Calculated properties

1. ZrCo3Ge4 (space group Pm): r²SCAN formation energy -0.15 eV/atom
2. RbSnTe<sub>2</sub> (space group I4/mcm), on the lattice of KSnTe2: r²SCAN average nearest-neighbor distance ⟨d<sub>NN</sub>⟩ 3.123 Å, mean distance d<sub>avg</sub> of the 10 nearest atoms from the Rb site 3.704 Å
3. NaBa<sub>2</sub>O<sub>6</sub>Br (space group Fm-3m): LDA cell volume per atom 13.2 Å³ per atom
4. RuGe3O8 (space group Immm): SevenNet-l3i5 (machine-learned potential) isotropic shear modulus μ (Hill approximation) 111.1 GPa, Hill-averaged Young's modulus 283.8 GPa, Poisson's ratio (Voigt–Reuss–Hill average) 0.277, longitudinal acoustic velocity (polycrystalline average) 7.665 km s⁻¹, transverse elastic wave velocity in the polycrystal 4.255 km s⁻¹, Debye temperature from elastic constants 653.2 K
5. BaPt<sub>3</sub>Cu<sub>2</sub> (space group P6/mmm), -2.4% uniaxial strain along [0001]: LDA cell volume per atom 17.0 Å³ per atom
6. C<sub>6</sub>H<sub>10</sub>N<sub>2</sub>O<sub>4</sub> (space group Ibam), at 6 GPa: HSE06+D3 a-axis lattice constant 8.063 Å, unit-cell parameter b 11.93 Å, unit-cell parameter c 6.277 Å, theoretical density 1.916 g/cm^3, average nearest-neighbor distance ⟨d<sub>NN</sub>⟩ 1.121 Å, shortest O nearest-neighbour distance 1.254 Å [experiment: C6H10N2O4 (Ibam): a = 8.251, b = 12.409, c = 7.026 Å (single crystal, 293 K, single-crystal X-ray diffraction, on the paper's own axes)]
7. In2BiSe (space group R-3m): PBEsol (remark: without LO-TO splitting) highest Γ-point phonon frequency 117 cm-1
8. TiNiGe half-Heusler, +2.4% uniaxial strain along [111]: r²SCAN m<sub>h</sub>* (harmonic average over directions) 0.791 m_0, elastic strain energy 6.539 meV atom⁻¹, axial stress under uniaxial loading (tensile positive) 5.848 GPa
9. Sn<sub>3</sub>S<sub>4</sub>Te<sub>2</sub> (space group P-3m1), on the lattice of Ti3S4Te2: optB88-vdW computed electronic band gap 0.00 eV
10. BiInS<sub>3</sub> (space group R3m): LDA m<sub>e</sub>* 0.25 m_0
11. VMoB<sub>2</sub> (space group Amm2): TM density of states N(E) averaged over approximately E<sub>F</sub> ± 0.2 eV 0.456 states/eV per atom, average band velocity magnitude at E<sub>F</sub> 4.491 10⁵ m/s
12. Cr<sub>4</sub>ZrSe<sub>8</sub> (space group P-3m1), +2.25% biaxial strain in the (0001) plane: PBEsol+SOC magnetization M 0.84 μB/atom